Pb₃La₅C in P6₃/mcm by r²SCAN -> Pb atomic magnetic moment μ(Pb) 0.05 μB, C atomic magnetic moment μ(C) 0.06 μB
Nb₃NiS₆ in P6₃22 by r²SCAN with spin–orbit coupling -> μ_orb of Ni (spins ∥ c) 0.072 μB, orbital moment μL of Ni with magnetisation parallel to [120] 0.068 μB
Ir₃Ni₃Ta₂ in Pmmm by r²SCAN -> intensity reflection coefficient at 450 nm 61 %, intensity reflection coefficient at 550 nm 60 %, intensity reflection coefficient at 633 nm 61 %, intensity reflection coefficient at 650 nm 61 %
Sc2TiNiIr2Al3 in Amm2 by r²SCAN -> elastic constant C11 177 GPa, elastic constant C12 132 GPa, elastic constant C13 111 GPa, elastic constant C22 202 GPa, elastic constant C23 125 GPa, elastic constant C33 230 GPa
HfKFrO₃ in Cmcm by r²SCAN shifted to the HSE06 gap -> refractive index in the long-wavelength limit 1.80, optical dielectric constant 3.25, refractive index at 589 nm 1.83, zero-frequency electronic birefringence Δn(0) 0.062, birefringence Δn at 589 nm 0.066, V-number 44
Al₆GaZn₂ in C2/m by r²SCAN -> interband contribution to ε2 at 3 eV 5.6, interband contribution to ε2 at 5 eV 1.3
cadmium chromium selenide spinel by r²SCAN -> bulk modulus B0 73 GPa; vs experiment: bulk modulus = 81 GPa (powder, 300 K, synchrotron XRD in helium)
Cd₂CaCs₂Se₄ in C2/m by r²SCAN+rVV10 -> avg. Bader charge (Cs) 0.79 e, avg. Bader charge (Ca) 1.50 e, avg. Bader charge (Cd) 0.70 e, avg. Bader charge (Se) -1.12 e